Computed values

When ScBi2GaO6 [R3, #146] (under uniaxial strain of -0.5% in the [0001] direction) is calculated with PBEsol, the E(ε) − E(0) is 0.190 meV atom⁻¹ and the longitudinal stress in uniaxial tension (+) or compression (−) is -0.661 GPa.
When Mg4ZnO5 [R-3m, #166] is calculated with PBE, the C13 is 67.93 GPa, the C33 is 321.6 GPa, the C44 is 81.04 GPa, the isotropic Poisson ratio (VRH) is 0.237, the polycrystalline longitudinal sound velocity is 8.247 km s⁻¹ and the polycrystalline shear wave velocity is 4.843 km s⁻¹.
When TeO2 [P212121] is calculated with r2SCAN, the calculated E_g (direct) is 3.437 eV. In the lab, TeO2 (alpha-TeO2 (paratellurite), P41212) shows a smallest direct gap of 3.79 eV (powder, diffuse reflectance spectroscopy).
When diopside (CaMgSi2O6) (biaxial ε_∥ = +1%, (001) plane) is calculated with PBEsol, the calculated E_g (direct) is 4.946 eV.
We ran r2SCAN on TiVO4 [P21/c, #14] (biaxial ε_∥ = -0.5%, (001) plane) and found that its cell parameter a is 5.389 angstrom, its unit cell dimension b is 4.512 angstrom, its lattice parameter c is 5.429 angstrom, its ρ is 4.476 g/cm^3, its avg. NN distance r_NN is 1.912 angstrom and its distance from oxygen to the closest atom in its first coordination shell is 1.890 angstrom.
We ran PBE on Y3Ni2GeSi [Pbcm, #57] and found that its E_form is -0.72 eV per atom.
We ran PBE on LiGeTaO5 [C2/c, #15] and found that its electron effective mass m* is 1.02 m_e.
We ran r2SCAN on rhombohedral perovskite BiAlO3 (remark: without LO-TO splitting) and found that its highest-frequency Γ mode without LO–TO splitting is 742 cm-1.